First-principles data

[r2SCAN+U] Ba3NiO4 (space group R-3): K0 = 77 GPa
[r2SCAN meta-GGA] Ti2CuAl5 (space group Pbam): K0 = 123 GPa
[r2SCAN meta-GGA] chromium thiobromide (space group F-43m): K0 = 36 GPa; vs lab value: CrSBr (Pmmn): bulk modulus = 17.1 GPa (with a fitted pressure derivative of 12.6, at room temperature, by x-ray diffraction under pressure, on a powder)
[r2SCAN meta-GGA] KNaGdTaO5 (space group P4/nmm): K0 = 87 GPa
[r2SCAN meta-GGA] Li2ZnNb4O12 (space group P1): K0 = 122 GPa
[r2SCAN+rVV10] In4BiSb3 (space group P-43m): K0 = 44 GPa
[r2SCAN+rVV10] Ra2MnS3 (space group Pnma): K0 = 45 GPa
[r2SCAN meta-GGA] TiVGeC (space group P-3m1): K0 = 183 GPa
[r2SCAN+rVV10] shandite Rh3Sn2S2 (space group R-3m): K0 = 125 GPa
[r2SCAN meta-GGA] hexagonal strontium monoaluminate (space group P63): K0 = 88 GPa
[r2SCAN meta-GGA] CsGdBeTe3 (space group Cmcm): K0 = 21 GPa
[r2SCAN+U] CaMn2O4 (space group Pbcm): K0 = 127 GPa
[r2SCAN+U] MgFeVMo3O14 (space group P1): K0 = 45 GPa
[r2SCAN meta-GGA] perovskite thallium manganese trifluoride: K0 = 76 GPa
[r2SCAN+rVV10] HgZn2Se3 (space group Cc): K0 = 63 GPa
[r2SCAN meta-GGA] TiFe6Ga6 (space group Immm): K0 = 129 GPa
[r2SCAN meta-GGA] ZrFeIr (space group Imma): K0 = 198 GPa
[r2SCAN+U] LiCuV2O6 (space group R3): K0 = 123 GPa
[r2SCAN meta-GGA] Mg3Si9B36C (space group R3m): K0 = 168 GPa
[r2SCAN meta-GGA] La2Rh5Cu5 (space group Pmmm): K0 = 151 GPa
[r2SCAN meta-GGA] Ho2CdTe4 (space group Fd-3m): K0 = 45 GPa
[r2SCAN meta-GGA] Cs2LiTbCl6 (space group Fm-3m): K0 = 23 GPa
[r2SCAN meta-GGA] Sc2FeCo5B2 (space group P4/mbm): K0 = 191 GPa
[r2SCAN meta-GGA] Ba3Lu2O5Te (space group P4/mmm): K0 = 76 GPa